Relaxed structures from a DFT study of interstitial Cr in AlAs (F-43m)

They can include metastable forms and reference structures, such as a clean host or a free molecule. Learned potentials proposed many of the starting structures, and made any amorphous part.

A periodic cell (Al27As27Cr, charge -1, atomic moments summing to 3.2 μB), relaxed in r2SCAN:
55
Lattice="-8.5181 0 8.5181 0 8.5181 8.5181 -8.5181 8.5181 0" pbc="T T T"
Al -2.833 5.634 2.822
Al -8.521 5.672 2.856
As -9.922 9.911 4.241
As -4.24 4.228 4.261
As -7.066 7.068 4.252
Al -11.284 5.67 5.619
Al -8.527 8.456 5.639
Al -5.665 5.636 5.68
Al -2.825 8.474 5.671
Al -11.344 11.314 5.677
Al -5.64 11.345 5.707
Al -8.497 14.142 5.681
As -7.087 4.215 7.089
As -9.913 7.07 7.085
As -4.244 7.061 7.089
As -12.763 9.892 7.087
As -7.143 9.865 7.064
As -9.937 12.747 7.095
Al -8.509 5.629 8.504
Al -5.678 8.446 8.506
Al -11.347 8.469 8.506
Al -14.183 11.309 8.508
Al -8.54 11.313 8.517
Cr -5.647 11.334 8.493
Al -11.354 14.158 8.512
Al -8.508 17.005 8.501
As -9.933 4.221 9.92
As -12.774 7.05 9.917
As -7.1 7.05 9.937
As -15.603 9.899 9.934
As -9.933 9.886 9.935
As -12.765 12.733 9.932
As -9.928 15.586 9.922
As -4.232 9.88 9.967
As -7.128 12.777 9.984
Al -14.162 8.484 11.349
Al -17.018 11.334 11.344
Al -8.517 8.464 11.356
Al -11.345 11.307 11.354
Al -5.687 11.313 11.407
Al -14.188 14.144 11.351
Al -11.329 16.977 11.371
As -9.903 12.732 12.749
As -9.927 7.042 12.775
As -12.761 9.912 12.788
As -7.099 9.878 12.777
As -15.596 12.732 12.777
As -12.767 15.58 12.758
Al -8.509 11.31 14.19
Al -14.183 16.986 14.194
As -12.695 12.861 15.539
As -9.935 9.905 15.604
As -15.617 15.588 15.607
Al -11.349 11.35 16.979
Al -14.191 14.152 16.993

A periodic cell (Al27As27Cr, charge -1, atomic moments summing to 1.2 μB), relaxed in r2SCAN with forces of up to 0.16 eV/Å left:
55
Lattice="-8.5181 0 8.5181 0 8.5181 8.5181 -8.5181 8.5181 0" pbc="T T T"
Al -2.842 5.629 2.82
Al -8.526 5.685 2.843
As -9.924 9.913 4.235
As -4.253 4.212 4.25
As -7.077 7.076 4.254
Al -11.284 5.705 5.603
Al -5.669 5.631 5.667
Al -8.501 8.494 5.651
Al -2.826 8.472 5.671
Al -11.344 11.317 5.673
Al -8.49 14.141 5.692
As -7.087 4.213 7.085
As -4.247 7.048 7.089
As -9.9 7.087 7.082
As -12.762 9.893 7.09
As -7.105 9.861 7.103
As -9.921 12.726 7.107
Al -8.52 5.623 8.501
Al -5.692 8.409 8.522
Al -11.347 8.463 8.515
Al -14.184 11.309 8.512
Cr -5.639 11.363 8.478
Al -5.643 14.061 8.484
Al -11.343 14.15 8.514
Al -8.497 11.325 8.552
As -9.943 4.216 9.918
As -12.782 7.035 9.906
As -7.11 7.022 9.95
As -15.604 9.891 9.934
As -9.925 9.888 9.938
As -4.283 9.882 9.925
As -12.759 12.729 9.933
As -9.939 15.606 9.92
As -7.143 12.786 10.008
Al -14.158 8.476 11.348
Al -17.018 11.336 11.341
Al -11.354 17.018 11.337
Al -8.514 8.462 11.361
Al -11.34 11.308 11.364
Al -5.709 11.324 11.371
Al -14.18 14.137 11.361
As -9.908 12.747 12.749
As -12.767 15.604 12.741
As -9.927 7.034 12.778
As -12.768 9.911 12.796
As -7.101 9.884 12.785
As -15.594 12.727 12.786
Al -8.524 11.313 14.189
Al -14.139 11.364 14.244
Al -14.189 16.979 14.199
As -12.653 12.865 15.487
As -9.951 9.91 15.614
As -15.588 15.557 15.632
Al -11.392 11.379 16.972
Al -17.023 16.999 17.009

A periodic cell (Al64As64Cr, charge +2, atomic moments summing to 3.2 μB), relaxed in r2SCAN:
129
Lattice="-11.3574 0 11.3574 0 11.3574 11.3574 -11.3574 11.3574 0" pbc="T T T"
Al -11.352 11.354 0.001
Al -8.522 5.7 2.842
Al -11.358 8.518 2.838
Al -14.18 11.348 2.845
Al -8.521 11.353 2.832
Al -11.354 14.191 2.835
Al -5.665 2.847 2.854
As -4.253 4.267 4.266
As -7.096 7.101 4.257
As -9.939 9.936 4.254
As -12.777 12.778 4.256
Al -8.519 2.837 5.696
Al -5.684 5.677 5.68
Al -8.527 8.511 5.66
Al -2.84 8.521 5.679
Al -17.03 11.348 5.697
Al -11.364 11.348 5.659
Al -14.198 14.192 5.678
As -7.097 4.255 7.099
As -9.929 7.088 7.093
As -4.254 7.093 7.091
As -12.786 9.944 7.089
As -7.091 9.916 7.083
As -15.619 12.779 7.099
As -9.961 12.789 7.081
As -12.787 15.625 7.089
Al -8.517 11.365 8.418
Al -11.354 2.832 8.523
Al -8.522 5.658 8.516
Al -2.842 5.678 8.521
Al -17.037 8.518 8.518
Al -11.416 8.461 8.458
Al -5.67 8.505 8.51
Al -14.216 11.348 8.511
Al -19.874 11.354 8.524
Al -17.04 14.191 8.522
Al -11.373 14.206 8.502
As -9.938 4.253 9.939
As -12.781 7.09 9.948
As -7.081 7.074 9.92
As -15.621 9.936 9.936
As -9.957 9.882 9.919
As -4.245 9.917 9.929
As -18.457 12.775 9.938
As -12.794 12.788 9.915
As -7.054 12.8 9.898
As -15.617 15.612 9.936
As -9.955 15.63 9.919
As -12.778 18.458 9.933
Al -14.215 8.512 11.349
Cr -8.526 11.4 11.342
Al -14.18 2.836 11.358
Al -17.034 5.7 11.354
Al -11.36 5.659 11.354
Al -8.515 8.406 11.361
Al -19.876 8.523 11.356
Al -17.043 11.353 11.355
Al -11.455 11.364 11.358
Al -5.582 11.357 11.362
Al -19.876 14.189 11.357
Al -14.214 14.193 11.357
Al -8.52 14.306 11.356
Al -17.034 17.016 11.362
Al -11.362 17.057 11.359
Al -14.181 19.869 11.365
As -12.777 4.255 12.779
As -15.618 7.101 12.78
As -9.956 7.074 12.796
As -18.457 9.936 12.775
As -12.793 9.916 12.785
As -7.08 9.888 12.799
As -21.295 12.775 12.776
As -15.622 12.775 12.772
As -9.975 12.798 12.822
As -4.243 12.789 12.798
As -18.457 15.61 12.776
As -12.79 15.627 12.759
As -7.083 15.629 12.793
As -15.613 18.447 12.768
As -9.939 18.459 12.775
As -12.774 21.293 12.777
Al -14.196 5.678 14.193
Al -17.039 8.523 14.194
Al -11.367 8.505 14.207
Al -14.214 11.359 14.19
Al -17.041 14.189 14.192
Al -19.872 17.016 14.2
Al -14.202 17.037 14.208
Al -8.514 11.357 14.297
Al -11.421 14.289 14.261
Al -16.981 19.818 14.255
As -12.785 7.093 15.623
As -15.617 9.94 15.616
As -9.947 9.917 15.633
As -18.461 12.774 15.61
As -12.776 12.761 15.614
As -7.077 12.789 15.635
As -21.298 15.612 15.615
As -15.621 15.607 15.613
As -9.921 15.628 15.63
As -18.466 18.446 15.621
As -12.776 18.454 15.614
As -15.61 21.3 15.623
Al -17.043 11.359 17.019
Al -19.876 14.193 17.018
Al -14.197 14.208 17.036
Al -22.712 17.035 17.034
Al -17.026 17.037 17.032
Al -11.37 17.037 17.04
Al -14.198 19.863 17.035
Al -11.353 11.358 17.053
Al -19.868 19.868 17.053
As -18.475 15.627 18.442
As -12.779 9.94 18.455
As -15.619 12.761 18.457
As -9.934 12.775 18.461
As -12.775 15.608 18.46
As -21.301 18.459 18.456
As -15.619 18.454 18.457
As -18.456 21.293 18.459
Al -16.972 14.29 19.81
Al -11.357 8.523 19.878
Al -14.181 11.358 19.882
Al -14.193 17.038 19.864
Al -19.874 17.058 19.87
As -12.773 12.775 21.299
As -15.604 15.627 21.313
As -18.457 18.459 21.294
As -21.295 21.294 21.295

A periodic cell (Al64As64Cr, atomic moments summing to 3.5 μB), relaxed in r2SCAN:
129
Lattice="-11.3574 0 11.3574 0 11.3574 11.3574 -11.3574 11.3574 0" pbc="T T T"
Al -2.836 2.843 0.006
Al -2.846 0.004 2.848
Al -5.681 2.846 2.847
Al 0.001 2.841 2.842
Al -2.842 5.68 2.843
Al -11.359 8.522 2.839
As -4.264 4.265 4.263
As -7.093 7.102 4.255
As -9.948 9.955 4.253
As -12.782 12.784 4.264
Al -8.577 8.48 5.633
Al -5.681 0.002 5.683
Al -8.522 2.844 5.684
Al -2.846 2.845 5.684
Al -11.352 5.68 5.678
Al -5.679 5.677 5.684
Al -14.202 8.521 5.684
Al -2.841 8.522 5.683
Al -11.366 11.36 5.685
Al -8.519 14.198 5.68
Al -11.357 17.037 5.684
As -7.098 4.263 7.1
As -9.945 7.098 7.105
As -4.256 7.101 7.094
As -12.781 9.941 7.101
As -7.176 9.906 7.067
As -15.619 12.78 7.101
As -9.952 12.795 7.093
As -12.783 15.622 7.102
Al -8.519 0.003 8.519
Al -11.351 2.841 8.518
Al -5.678 2.841 8.519
Al -14.202 5.684 8.519
Al -8.52 5.675 8.518
Al -2.848 5.677 8.518
Al -17.036 8.522 8.52
Al -11.363 8.521 8.52
Al -5.672 8.493 8.509
Al -14.202 11.358 8.522
Al -8.604 11.35 8.525
Cr -5.68 11.376 8.494
Al -11.367 14.202 8.52
As -9.939 4.265 9.939
As -12.778 7.101 9.942
As -7.104 7.102 9.941
As -15.619 9.941 9.942
As -18.456 12.782 9.94
As -12.781 12.781 9.943
As -15.619 15.621 9.938
As -9.948 15.629 9.932
As -12.775 18.459 9.931
As -9.958 9.927 9.962
As -4.23 9.91 10.003
As -7.141 12.821 9.977
Al -11.354 0.008 11.354
Al -8.52 2.844 11.36
Al -17.033 5.69 11.367
Al -11.357 5.677 11.362
Al -5.681 5.674 11.357
Al -19.877 8.528 11.359
Al -14.198 8.524 11.363
Al -8.527 8.513 11.367
Al -17.034 11.36 11.36
Al -11.364 11.359 11.369
Al -5.682 11.356 11.43
Al -14.204 14.2 11.361
Al -8.567 14.248 11.4
Al -11.358 17.042 11.363
Al -14.156 19.837 11.411
As -12.777 4.263 12.783
As -15.614 7.107 12.782
As -9.941 7.097 12.782
As -18.455 9.944 12.78
As -12.779 9.944 12.783
As -7.119 9.932 12.793
As -21.294 12.782 12.779
As -15.619 12.782 12.78
As -9.943 12.783 12.781
As -4.254 12.794 12.79
As -18.458 15.62 12.78
As -12.78 15.623 12.773
As -7.095 15.629 12.783
As -15.627 18.455 12.783
As -9.939 18.467 12.776
As -12.774 21.312 12.784
Al -8.523 5.676 14.2
Al -17.031 8.527 14.193
Al -11.355 8.521 14.197
Al -5.681 8.522 14.204
Al -19.87 11.364 14.197
Al -14.2 11.361 14.191
Al -8.529 11.361 14.203
Al -17.038 14.195 14.197
Al -11.351 14.209 14.193
Al -14.197 17.039 14.194
Al -8.526 17.041 14.196
As -12.774 7.101 15.618
As -15.601 9.935 15.611
As -9.942 9.945 15.618
As -18.447 12.774 15.63
As -12.768 12.782 15.607
As -7.102 12.782 15.62
As -21.297 15.618 15.622
As -15.627 15.633 15.606
As -9.934 15.624 15.618
As -18.462 18.46 15.619
As -12.779 18.463 15.618
As -15.619 21.299 15.62
Al -8.523 8.525 17.038
Al -17 11.341 17.023
Al -11.349 11.363 17.039
Al -14.149 14.266 16.984
Al -17.037 17.041 17.043
As -12.773 9.94 18.447
As -15.564 12.871 18.407
As -9.937 12.782 18.458
As -18.472 15.631 18.452
As -12.767 15.632 18.464
As -21.299 18.465 18.456
As -15.619 18.459 18.459
As -18.458 21.299 18.459
Al -11.352 8.529 19.873
Al -14.181 11.351 19.854
Al -17.012 14.271 19.865
Al -19.883 17.048 19.876
As -12.783 12.781 21.291
As -15.605 15.634 21.316
As -18.458 18.462 21.3
As -21.297 21.303 21.296

A periodic cell (Al64As64Cr, charge +1, atomic moments summing to 3.7 μB), relaxed in r2SCAN:
129
Lattice="-11.3574 0 11.3574 0 11.3574 11.3574 -11.3574 11.3574 0" pbc="T T T"
Al -0.001 0.003 0.004
Al -2.838 2.84 0.003
Al -8.52 8.522 0.003
Al -2.837 0.002 2.84
Al -5.669 2.843 2.839
Al -0.001 2.839 2.84
Al -8.517 5.692 2.838
Al -2.84 5.673 2.839
Al -11.358 8.524 2.84
Al -5.689 8.521 2.837
Al -8.523 11.36 2.839
As -4.259 4.263 4.26
As -7.1 7.105 4.26
As -9.939 9.942 4.259
As -12.778 12.781 4.259
Al -2.838 2.841 5.677
Al -8.512 2.851 5.686
Al -11.36 5.692 5.681
Al -5.679 5.684 5.677
Al -14.195 8.521 5.678
Al -8.521 8.524 5.678
Al -2.847 8.516 5.685
Al -17.026 11.358 5.681
Al -11.358 11.36 5.676
Al -5.689 11.363 5.679
Al -8.521 14.197 5.677
Al -11.356 17.029 5.68
As -7.095 4.269 7.103
As -9.938 7.104 7.099
As -4.264 7.102 7.102
As -12.778 9.943 7.098
As -7.101 9.943 7.098
As -15.617 12.784 7.098
As -9.94 12.781 7.097
As -12.779 15.621 7.098
Al -11.359 2.843 8.529
Al -5.68 2.843 8.519
Al -8.521 5.683 8.52
Al -2.839 5.683 8.518
Al -11.361 8.521 8.51
Al -5.68 8.525 8.519
Al -19.875 11.359 8.53
Al -14.199 11.359 8.508
Al -8.519 11.363 8.51
Al -2.84 11.362 8.528
Al -11.357 14.201 8.508
Al -11.356 19.878 8.528
As -9.939 4.264 9.94
As -12.772 7.093 9.931
As -7.097 7.102 9.935
As -15.626 9.949 9.929
As -9.93 9.933 9.93
As -4.26 9.943 9.939
As -18.457 12.784 9.939
As -12.79 12.793 9.927
As -7.092 12.774 9.932
As -15.621 15.626 9.935
As -9.946 15.627 9.931
As -12.779 18.462 9.938
Al -14.255 8.465 11.301
Al -11.361 11.363 11.293
Al -8.464 14.254 11.304
Al -8.521 2.842 11.36
Al -11.36 5.673 11.359
Al -5.681 5.683 11.36
Al -8.514 8.516 11.353
Al -2.839 8.523 11.359
Al -17.047 11.359 11.356
Al -5.671 11.362 11.359
Al -14.205 14.207 11.351
Al -11.357 17.049 11.356
As -12.829 9.896 12.728
As -9.894 12.83 12.734
As -12.778 4.262 12.779
As -15.625 7.094 12.785
As -9.928 7.094 12.769
As -18.458 9.943 12.777
As -7.091 9.931 12.77
As -21.297 12.781 12.777
As -15.629 12.793 12.766
As -4.258 12.78 12.779
As -18.458 15.621 12.777
As -12.79 15.632 12.766
As -7.091 15.627 12.785
As -15.617 18.462 12.777
As -9.939 18.461 12.778
As -12.778 21.3 12.777
Al -11.358 8.459 14.199
Cr -11.351 11.349 14.196
Al -14.263 11.363 14.196
Al -8.453 11.361 14.201
Al -17.047 14.202 14.199
Al -11.358 14.268 14.197
Al -19.877 17.029 14.2
Al -14.199 17.049 14.199
Al -17.027 19.878 14.201
As -12.788 7.094 15.628
As -15.627 9.933 15.626
As -18.459 12.781 15.615
As -7.088 12.793 15.63
As -21.297 15.618 15.617
As -15.625 15.627 15.61
As -9.927 15.632 15.628
As -18.448 18.45 15.611
As -12.778 18.461 15.616
As -15.615 21.299 15.618
As -9.886 9.894 15.672
As -12.82 12.827 15.66
Al -17.037 17.037 17.045
Al -11.355 11.36 17.104
Al -14.25 14.253 17.09
Al -19.817 19.82 17.097
As -12.787 9.931 18.466
As -15.624 12.774 18.463
As -9.926 12.793 18.468
As -18.459 15.617 18.455
As -12.77 15.627 18.465
As -21.303 18.45 18.466
As -15.615 18.46 18.455
As -18.447 21.307 18.467
Al -17.036 14.205 19.876
Al -19.869 17.037 19.877
Al -14.204 17.037 19.876
Al -17.036 19.869 19.877
As -12.778 12.781 21.298
As -15.615 15.617 21.298
As -18.458 18.46 21.298
As -21.295 21.299 21.298
Al -17.037 17.037 22.709

A periodic cell (Al27As27Cr, charge +3, net moment 3 μB), relaxed in HSE06:
55
Lattice="-8.5181 0 8.5181 0 8.5181 8.5181 -8.5181 8.5181 0" pbc="T T T"
Al -0.088 0.087 0.08
Al -2.783 2.796 0.059
Al -5.663 5.674 0.139
Al -2.758 0.087 2.752
Al -0.069 2.787 2.766
Al -5.668 2.851 2.861
Al -8.487 5.67 2.871
Al -2.856 5.667 2.861
Al -5.677 8.494 2.869
As -4.262 4.259 4.268
As -7.086 7.086 4.272
As -9.928 9.934 4.3
Al -5.679 0.133 5.681
Al -8.498 2.851 5.69
Al -2.857 2.852 5.674
Al -11.22 5.673 5.696
Al -5.676 5.668 5.681
Al -0.14 5.675 5.666
Al -8.489 8.495 5.68
Al -2.864 8.497 5.684
Al -5.673 11.242 5.685
As -7.091 4.259 7.094
As -9.913 7.118 7.124
As -4.267 7.088 7.091
As -12.752 9.942 7.124
As -7.111 9.923 7.116
As -9.95 12.751 7.117
Al -5.685 2.851 8.499
Al -8.498 5.667 8.501
Al -2.866 5.672 8.492
Al -11.341 8.518 8.534
Al -5.673 8.498 8.495
Al -8.516 11.347 8.525
As -9.94 4.292 9.936
As -7.122 7.122 9.916
As -15.576 9.931 9.946
As -9.937 9.945 9.939
As -4.292 9.938 9.93
As -12.761 12.75 9.925
As -9.935 15.554 9.94
As -12.751 7.119 9.963
As -7.109 12.75 9.957
Al -5.691 5.677 11.216
Al -8.53 8.522 11.346
Al -11.352 11.347 11.359
As -9.959 7.122 12.754
As -12.76 9.923 12.764
As -7.12 9.945 12.755
As -15.619 12.74 12.779
As -9.919 12.75 12.765
As -12.733 15.594 12.756
Cr -14.215 14.262 14.177
As -9.948 9.939 15.582
As -12.767 12.754 15.624
As -15.637 15.593 15.66

A periodic cell (Al27As27Cr, charge +2, net moment 4 μB), relaxed in HSE06:
55
Lattice="-8.5181 0 8.5181 0 8.5181 8.5181 -8.5181 8.5181 0" pbc="T T T"
Al -2.797 2.8 0.022
Al -8.489 8.495 0.017
Al -5.557 2.803 2.85
Al -2.797 5.622 2.847
Al -8.495 5.77 2.84
Al -11.321 8.499 2.847
Al -5.664 8.494 2.84
Al -8.491 11.312 2.84
As -4.219 4.235 4.283
As -7.054 7.074 4.284
As -9.908 9.907 4.258
Al -5.641 5.643 5.692
Al -11.393 5.731 5.748
Al -14.126 8.432 5.726
Al -8.497 8.496 5.67
Al -2.816 8.476 5.686
Al -11.323 11.307 5.671
Al -5.668 11.318 5.669
Al -8.488 14.139 5.667
Al -8.49 2.805 5.783
As -7.052 4.238 7.116
As -9.876 7.065 7.113
As -4.234 7.071 7.102
As -12.755 9.917 7.101
As -7.063 9.887 7.093
As -9.933 12.754 7.083
Al -8.489 11.333 8.419
Al -8.491 5.62 8.542
Al -14.108 5.731 8.46
Al -11.378 8.435 8.472
Al -5.65 8.477 8.52
Al -14.181 11.311 8.533
Al -11.342 14.161 8.509
As -9.908 4.216 9.95
As -7.056 7.048 9.927
As -9.924 9.846 9.928
As -15.591 9.903 9.944
As -4.225 9.89 9.931
As -12.766 12.757 9.922
As -7.03 12.762 9.907
As -9.938 15.595 9.919
As -12.74 7.066 9.975
Cr -8.51 11.386 11.342
Al -8.487 8.372 11.37
Al -11.432 11.332 11.365
Al -14.189 14.139 11.363
As -12.758 15.583 12.746
As -9.927 7.045 12.801
As -12.762 9.887 12.792
As -7.058 9.859 12.801
As -15.597 12.729 12.775
As -9.946 12.764 12.824
As -9.924 9.888 15.632
As -12.751 12.713 15.623
As -15.623 15.585 15.613

A periodic cell (Al27As27Cr, charge +1, net moment 5 μB), relaxed in HSE06:
55
Lattice="-8.5181 0 8.5181 0 8.5181 8.5181 -8.5181 8.5181 0" pbc="T T T"
Al -2.828 2.842 0.025
Al -5.714 5.719 0.004
Al -8.465 8.469 0.009
Al -8.469 5.719 2.759
Al -5.718 8.474 2.755
As -4.249 4.258 4.222
As -7.089 7.098 4.232
As -9.932 9.941 4.219
Al -8.448 2.843 5.647
Al -2.832 2.835 5.639
Al -5.661 5.671 5.639
Al -11.354 5.75 5.639
Al -8.517 8.526 5.635
Al -2.835 8.467 5.641
Al -5.736 11.366 5.638
As -7.08 4.277 7.073
As -9.924 7.116 7.068
As -4.262 7.1 7.068
As -12.769 9.941 7.058
As -7.102 9.939 7.064
As -9.937 12.776 7.057
Al -5.662 2.838 8.473
Al -8.508 5.691 8.48
Al -2.832 5.674 8.469
Al -11.354 8.525 8.476
Al -5.68 8.522 8.478
Al -8.521 11.361 8.474
As -9.918 4.277 9.907
As -12.758 7.098 9.902
As -7.095 7.111 9.897
As -9.926 9.935 9.893
As -4.263 9.934 9.903
As -15.61 9.955 9.898
As -12.783 12.797 9.89
As -7.09 12.765 9.9
As -9.944 15.615 9.899
Al -8.519 2.84 11.325
Al -11.349 5.672 11.329
Al -5.681 5.691 11.312
Al -8.513 8.521 11.317
Al -2.831 8.527 11.321
Al -11.353 11.365 11.259
Al -5.666 11.356 11.329
As -9.925 7.099 12.734
As -12.821 9.904 12.692
As -7.087 9.932 12.734
As -15.623 12.797 12.726
As -9.893 12.828 12.703
As -12.782 15.633 12.723
Al -8.523 5.673 14.162
Al -5.665 8.524 14.16
Cr -11.347 11.354 14.156
As -9.879 9.901 15.631
As -12.807 12.826 15.616
As -15.609 15.617 15.565

A periodic cell (Al27As27Cr, net moment 4 μB), relaxed in HSE06:
55
Lattice="-8.5181 0 8.5181 0 8.5181 8.5181 -8.5181 8.5181 0" pbc="T T T"
Al -2.82 5.631 2.826
Al -5.656 8.492 2.834
Al -5.675 2.808 2.893
As -9.928 9.919 4.242
As -4.235 4.236 4.258
As -7.068 7.063 4.25
Al -8.548 8.439 5.627
Al -5.665 5.63 5.681
Al -2.823 8.477 5.676
Al -11.357 11.314 5.678
Al -8.497 14.149 5.671
As -7.087 4.219 7.094
As -9.919 7.055 7.095
As -4.242 7.06 7.082
As -12.766 9.895 7.094
As -7.162 9.868 7.061
As -9.939 12.754 7.078
Al -8.499 5.63 8.514
Al -14.156 5.689 8.509
Al -5.658 8.448 8.499
Al -11.356 8.465 8.506
Al -14.183 11.313 8.508
Al -8.586 11.315 8.521
Cr -5.679 11.345 8.483
Al -11.359 14.151 8.509
As -9.929 4.212 9.919
As -7.086 7.06 9.933
As -15.602 9.9 9.93
As -9.938 9.877 9.939
As -12.768 12.735 9.927
As -9.926 15.586 9.907
As -12.756 7.069 9.952
As -4.224 9.877 9.987
As -7.142 12.784 9.974
Al -17.01 11.325 11.343
Al -11.347 11.315 11.34
Al -14.188 14.14 11.344
Al -8.511 8.46 11.354
Al -8.541 14.196 11.379
Al -11.316 16.959 11.382
As -9.925 7.048 12.775
As -12.74 9.899 12.768
As -7.093 9.881 12.774
As -15.589 12.726 12.786
As -9.912 12.726 12.755
As -12.787 15.585 12.755
Al -11.302 14.204 14.124
Al -14.133 11.303 14.18
Al -8.493 11.314 14.186
Al -14.185 16.989 14.204
As -9.923 9.908 15.595
As -12.709 12.85 15.555
As -15.615 15.577 15.614
Al -11.341 11.314 16.998
Al -17.02 17.009 17.019

A periodic cell (Al27As27Cr, charge -1, net moment 3 μB), relaxed in HSE06:
55
Lattice="-8.5181 0 8.5181 0 8.5181 8.5181 -8.5181 8.5181 0" pbc="T T T"
Al -2.835 5.635 2.828
Al -8.533 5.68 2.865
As -7.059 7.067 4.249
As -9.919 9.92 4.241
As -4.245 4.223 4.257
Al -11.274 5.67 5.616
Al -8.538 8.441 5.632
Al -5.66 5.638 5.681
Al -2.826 8.473 5.673
Al -11.346 11.316 5.677
Al -8.507 14.149 5.679
As -7.083 4.219 7.087
As -9.916 7.067 7.098
As -4.246 7.066 7.095
As -12.767 9.901 7.09
As -7.144 9.863 7.051
As -9.933 12.744 7.095
Al -8.506 5.624 8.508
Al -5.677 8.443 8.512
Al -11.354 8.473 8.507
Al -14.186 11.312 8.511
Al -8.55 11.31 8.517
Cr -5.648 11.334 8.492
Al -11.352 14.158 8.51
Al -8.505 17.001 8.498
As -9.935 4.224 9.927
As -7.098 7.05 9.937
As -12.77 7.053 9.923
As -15.606 9.898 9.932
As -9.94 9.886 9.936
As -12.764 12.737 9.927
As -9.926 15.586 9.916
As -4.215 9.873 9.975
As -7.14 12.782 9.986
Al -14.164 8.485 11.344
Al -8.512 8.472 11.35
Al -17.014 11.336 11.342
Al -14.187 14.141 11.348
Al -11.349 11.309 11.35
Al -5.685 11.31 11.403
Al -11.316 16.961 11.385
As -9.902 12.723 12.75
As -9.926 7.054 12.766
As -12.756 9.905 12.781
As -7.097 9.881 12.779
As -15.602 12.741 12.779
As -12.774 15.574 12.765
Al -14.161 11.34 14.196
Al -8.506 11.308 14.196
Al -14.182 16.991 14.198
As -12.701 12.852 15.537
As -9.934 9.902 15.604
As -15.615 15.584 15.602
Al -11.333 11.346 16.986
Al -14.193 14.164 17.003

A periodic cell (Al27As27Cr, charge +4, net moment 2 μB), relaxed in HSE06:
55
Lattice="-8.5181 0 8.5181 0 8.5181 8.5181 -8.5181 8.5181 0" pbc="T T T"
Al -0.078 0.085 0.092
Al -2.772 2.795 0.062
Al -5.685 5.676 0.153
Al -2.767 0.085 2.746
Al -0.073 2.789 2.767
Al -5.676 2.851 2.857
Al -8.502 5.668 2.869
Al -2.855 5.679 2.866
Al -5.682 8.51 2.873
As -4.265 4.247 4.268
As -7.096 7.077 4.27
As -9.938 9.938 4.291
Al -5.682 0.131 5.685
Al -8.495 2.85 5.679
Al -2.857 2.85 5.683
Al -11.222 5.683 5.669
Al -5.675 5.683 5.68
Al -0.136 5.683 5.693
Al -8.506 8.507 5.676
Al -2.846 8.512 5.686
Al -5.68 11.25 5.68
As -7.088 4.248 7.094
As -9.927 7.108 7.122
As -4.257 7.079 7.094
As -12.753 9.942 7.12
As -7.115 9.914 7.11
As -9.951 12.744 7.114
Al -5.674 2.849 8.5
Al -8.498 5.677 8.493
Al -2.85 5.67 8.495
Al -11.355 8.528 8.534
Al -5.67 8.512 8.492
Al -8.519 11.355 8.525
As -9.94 4.296 9.938
As -7.117 7.11 9.911
As -15.573 9.942 9.95
As -9.938 9.933 9.937
As -4.294 9.946 9.926
As -12.751 12.746 9.913
As -9.935 15.561 9.941
As -12.76 7.108 9.97
As -7.121 12.746 9.967
Al -5.671 5.674 11.203
Al -8.521 8.534 11.342
Al -11.352 11.354 11.354
As -9.947 7.11 12.759
As -12.758 9.917 12.773
As -7.119 9.942 12.756
As -9.922 12.741 12.768
As -15.615 12.759 12.767
As -12.76 15.589 12.765
Cr -14.193 14.209 14.188
As -9.936 9.94 15.591
As -12.772 12.761 15.641
As -15.616 15.585 15.64

A periodic cell (Al27As27Cr, charge -2, net moment 2 μB), relaxed in HSE06 with forces of up to 0.11 eV/Å left:
55
Lattice="-8.5181 0 8.5181 0 8.5181 8.5181 -8.5181 8.5181 0" pbc="T T T"
Al -0.037 0.01 0.034
Al -2.795 2.802 0.02
Al -2.78 0.008 2.782
Al -0.024 2.799 2.794
Al -5.666 8.496 2.829
As -4.243 4.242 4.248
As -7.088 7.082 4.249
As -9.922 9.927 4.256
Al -5.664 5.659 5.669
Al -8.507 8.495 5.673
Al -11.344 11.339 5.679
Al -5.671 11.325 5.662
Al -8.515 14.186 5.692
As -7.088 4.246 7.09
As -9.932 7.088 7.085
As -4.245 7.082 7.091
As -12.765 9.923 7.091
As -7.083 9.92 7.088
As -9.918 12.754 7.098
Al -8.501 5.676 8.505
Al -11.348 8.501 8.506
Al -5.668 8.494 8.512
Al -14.179 11.34 8.508
Al -8.502 11.331 8.513
Al -11.344 14.168 8.509
Al -5.69 14.196 8.525
As -9.929 4.273 9.926
As -12.768 7.091 9.925
As -7.082 7.085 9.934
As -15.6 9.928 9.93
As -9.921 9.916 9.934
As -4.254 9.931 9.924
As -12.758 12.754 9.931
As -7.089 12.757 9.928
As -9.925 15.582 9.927
Al -14.16 14.185 11.337
Al -8.505 14.169 11.349
Al -11.349 5.677 11.355
Al -8.493 8.498 11.36
Al -11.342 11.334 11.351
Al -5.673 11.337 11.353
As -15.656 12.73 12.713
As -12.709 15.686 12.701
As -9.918 7.087 12.772
As -12.767 9.921 12.767
As -7.08 9.921 12.777
As -9.93 12.761 12.763
Al -11.344 8.494 14.183
Al -8.504 11.341 14.18
Cr -14.182 14.199 14.185
Al -11.336 14.195 14.164
Al -14.178 17.006 14.196
As -9.932 9.931 15.594
As -12.729 12.734 15.649
As -15.669 15.683 15.667
